PdPtSe<sub>2</sub>S<sub>2</sub> in P-1, -2% uniaxial strain along [001]; rev-vdW-DF2; a 5.614 Å; length of lattice vector b 5.722 Å; unit cell dimension c 7.764 Å; volumetric mass density 6.979 g/cm^3; mean nearest-neighbor separation 2.310 Å; shortest S–neighbor distance in the first coordination shell 2.129 Å
FeMoGe in P-62m; PET-OMat-S (machine-learned potential) (remark: not the ground state); G<sub>H</sub> 71.94 GPa; E<sub>Hill</sub> 188.1 GPa; second-order elastic constant C<sub>11</sub> 251.4 GPa; second-order elastic constant C<sub>12</sub> 91.41 GPa; second-order elastic constant C<sub>13</sub> 134.9 GPa; second-order elastic constant C<sub>33</sub> 242.4 GPa
B2 AlIr in Pm-3m, at 7.5 GPa; r²SCAN; average volume per atom 13.1 Å3/atom
ordered Ga<sub>0.8</sub>Al<sub>0.2</sub>P<sub>0.8</sub>As<sub>0.2</sub> in Imm2, +1.6% biaxial strain in the (001) plane, other dimensions held; GFN1-xTB (tight binding); E<sub>strained</sub> − E<sub>unstrained</sub> 5.199 meV/atom; average in-plane stress (tensile positive) 2.234 GPa
BN, sheet, +0.8% biaxial strain in its plane; r²SCAN (remark: without LO-TO splitting); highest-frequency Γ mode without LO–TO splitting 1318 1/cm
CZTSe in I-42m, -1.6% biaxial strain in the (110) plane; MACE-MPA-0 (machine-learned potential); average volume per atom 23.5 Å3/atom [measured: unstrained Cu2ZnSnSe4 (I-42m): volume = 22.93 Å³/atom (diffraction)]
SnSi<sub>5</sub> in P2<sub>1</sub>/m, +1% biaxial strain in the (001) plane; r²SCAN; average volume per atom 22.6 Å3/atom
ordered MgS<sub>0.5</sub>Se<sub>0.25</sub>Te<sub>0.25</sub> in Imma, Imma order with 62% unlike pairs; LAK (remark: doubtful: it includes the strain energy of another functional's geometry); E<sub>f</sub> -1.26 eV atom⁻¹
titanium in Im-3m; revPBE; electronic DOS in a window of about ±0.2 eV centered on the Fermi energy 2.394 states/eV per atom; average band velocity magnitude at E<sub>F</sub> 2.910 10⁵ m/s
ScB2N3 in Amm2; PET-OMAD-S (machine-learned potential) (remark: doubtful: it includes the strain energy of another functional's geometry); E<sub>f</sub> -0.92 eV atom⁻¹
Ga<sub>2</sub>CS in P3m1, +3.6% biaxial strain in the (10-10) plane; PET-MAD-S 1.6 (machine-learned potential); average volume per atom 17.0 Å3/atom
Hg<sub>5</sub>MgS<sub>6</sub> in P3m1; PET-OMat-S (machine-learned potential); G<sub>H</sub> 16.40 GPa; E<sub>Hill</sub> 44.33 GPa; second-order elastic constant C<sub>11</sub> 71.54 GPa; second-order elastic constant C<sub>12</sub> 40.77 GPa; second-order elastic constant C<sub>13</sub> 35.53 GPa; second-order elastic constant C<sub>33</sub> 82.37 GPa